Simulation summary

## GeAsSe (Pnna), +0.75% biaxial strain in the (001) plane
PET-MAD-S 1.6+D3(BJ) (machine-learned potential) results
volume: 25.9 Å³ per atom
measured: unstrained GeAsSe (Pnna): volume 24.94 Å³/atom (diffraction)

## AsOF (P41212)
r²SCAN results
volume: 14.8 Å³ per atom

## LiNbCoAl (F-43m)
SG4 results
volume: 12.8 Å³ per atom

## ilmenite-type zinc metatitanate, +3% biaxial strain in the (0001) plane
MACE-MPA-0 (machine-learned potential) results
volume: 11.1 Å³ per atom

## Ca2CoWO6 (Fm-3m)
r²SCAN results
volume: 11.8 Å³ per atom
measured: Ca2CoWO6 (P21/c): volume 11.67 Å³/atom (diffraction)

## indium monoxide (InO) (P41212)
r²SCAN results
volume: 22.0 Å³ per atom

## Y2Pd6Al (C2/m)
MACE-MPA-0 (machine-learned potential) results
volume: 18.3 Å³ per atom

## GeSe2 (Fdd2), +1.2% biaxial strain in the (100) plane
GGA-PBEsol results
volume: 29.2 Å³ per atom